Calculated properties

Task: estimate the DFT (PBE) result for Ag6AlSb in Pmm2, #25.
Answer: density of states within about 0.2 eV of the Fermi level 0.282 states/eV per atom

Task: estimate the GFN1-xTB (tight binding) result for NbS3SeW in C2/m, #12 (-0.75% isotropic strain within the (100) plane) (remark: doubtful: the cells may differ in a second way, such as a distortion that only some of them made, so their differences needn't come from the stated change).
Answer: density of states within about 0.4 eV of the Fermi level 0.538 states/eV per atom and energy relative to the unstrained cell 0.223 meV/atom

Task: estimate the DFT-LDA result for TaNbTiSi6 in P2.
Answer: density of states within about 0.2 eV of the Fermi level 0.250 states/eV per atom

Q: What does DFT (PBEsol) give for N2NbTi in Imma, #74 (cell parameters taken from ZrNbN2)?
A: The density of states within about 0.4 eV of the Fermi level is 0.510 states/eV per atom.

Task: estimate the PET-OMAD-S (machine-learned potential) result for AgCs2S4Ta in Fddd, #70 (+3% uniaxial deformation along [100], cell otherwise fixed).
Answer: energy relative to the unstrained cell 4.966 meV/atom and uniaxial stress, positive in tension 1.635 GPa

Task: estimate the DFT-LDA result for PbSn4S5 in I4/mmm (-1% uniaxial strain along [110]).
Answer: volume 23.6 Å³/atom

Task: estimate the DFT (PBE) result for Cd in Fm-3m (remark: doubtful).
Answer: mean distance to the nearest neighbour 3.174 Å, lattice constant a 4.488 Å and mean distance from the Cd site to its 12 nearest neighbours 3.174 Å

Q: What does DFT (PBEsol) give for Ga2In3N6Sc in C2, #5?
A: The volume is 11.4 Å³/atom.

As measured, Al (Fm-3m) at ambient pressure has a volume of 16.60 Å³/atom (diffraction).
Q: What does r²SCAN+D4 give for α-Al (P = 4.5 GPa)?
A: The volume is 15.0 Å³/atom.

Q: What does DFT (r2SCAN) give for WN in P-6m2 (on the lattice of NbN)?
A: The density of states within about 0.2 eV of the Fermi level is 0.537 states/eV per atom and the mean Fermi velocity is 6.669 10⁵ m/s.

Q: What does DFT (PBEsol) give for Cu2O4PbTi in I-4m2, #119 (P = 5 GPa)?
A: The volume is 12.2 Å³/atom.

Task: estimate the DFT (PBEsol) result for AlAs3GaIn in Imm2, #44.
Answer: computed smallest direct gap 0.448 eV

Q: What does GW (G0W0@PBE) give for HfSiC2 in P3m1?
A: The computed band gap is 1.28 eV.

Q: What does GFN1-xTB (tight binding) give for C5MoSi4 in P3m1, #156 (+0.8% strain applied along the [11-20] axis)?
A: The volume is 11.9 Å³/atom.

Task: estimate the MACE-MPA-0 (machine-learned potential) result for Mg2P4SiSn in C2, #5.
Answer: bulk modulus 77 GPa

Task: estimate the PET-OMat-S (machine-learned potential) result for Pd2Si in P-62m (at 5 GPa) (remark: without LO-TO splitting).
Answer: highest zone-center phonon 364 cm-1

Task: estimate the DFT (PBEsol) result for O5SnW in Pm, #6 (P = 15 GPa).
Answer: volume 12.0 Å³/atom

Q: What does PET-OMAD-S (machine-learned potential) give for CsCl-type AlCo (P = 1.5 GPa)?
A: The volume is 11.1 Å³/atom.

Task: estimate the DFT-LDA result for AsIn2P in P-4m2, #115 (P = 1 GPa) (remark: without LO-TO splitting).
Answer: highest zone-center phonon 313 cm-1

Task: estimate the rev-vdW-DF2 result for BN2Sc in P-6m2, #187.
Answer: density 3.174 g/cm³, mean distance to the nearest neighbour 1.857 Å, lattice constant a 3.217 Å, lattice constant c 4.891 Å and mean distance from the Sc site to its 3 nearest neighbours 1.857 Å

Q: What does DFT-LDA give for a 2D sheet of ReS4W (isotropic in-plane strain of +0.5%)?
A: The density of states within about 0.2 eV of the Fermi level is 0.498 states/eV per atom.

Q: What does rev-vdW-DF2 give for Pb4SSe2Te in Pm, #6?
A: The mean distance from the Pb site to its 3 nearest neighbours is 3.041 Å.

Q: What does DFT (PBE) give for AlGa3N4 in Cm, #8 (remark: without LO-TO splitting)?
A: The highest zone-center phonon is 676 cm-1.

Task: estimate the DFT (r2SCAN) result for TiW in Pm-3m, #221 (remark: without LO-TO splitting).
Answer: highest zone-center phonon 248 cm-1